Calculated properties

r²SCAN gives NdNiSb in P4/nmm an atomic volume of 22 A^3/atom. r²SCAN predicts that K2Cu9S6 in P422 has an atomic volume of 17 A^3/atom. r²SCAN+rVV10 gives Li4SnSe4 in Pnma an atomic volume of 23 A^3/atom. When it is measured, the volume is 22.50 Å³/atom (173 K, diffraction). r²SCAN gives Na6AuSc5O12 in P-1 an atomic volume of 12 A^3/atom. r²SCAN+rVV10 predicts that KCoS2 in P-3m1 has an atomic volume of 18 A^3/atom. r²SCAN gives cubic ThTaN3 an atomic volume of 13 A^3/atom. GGA-PBE predicts that BaRh in P6_3/mmc has an atomic volume of 30 A^3/atom. r²SCAN gives EuNiSb in P6_3/mmc an atomic volume of 24 A^3/atom. r²SCAN gives Cs2PtAs2 in Cmcm an atomic volume of 34 A^3/atom. r²SCAN gives Hf2Ni2Pb in Cmmm an atomic volume of 18 A^3/atom. r²SCAN gives ScW2 in Fd-3m an atomic volume of 18 A^3/atom. r²SCAN predicts that Rb2SrCl4 in C2 has an atomic volume of 31 A^3/atom.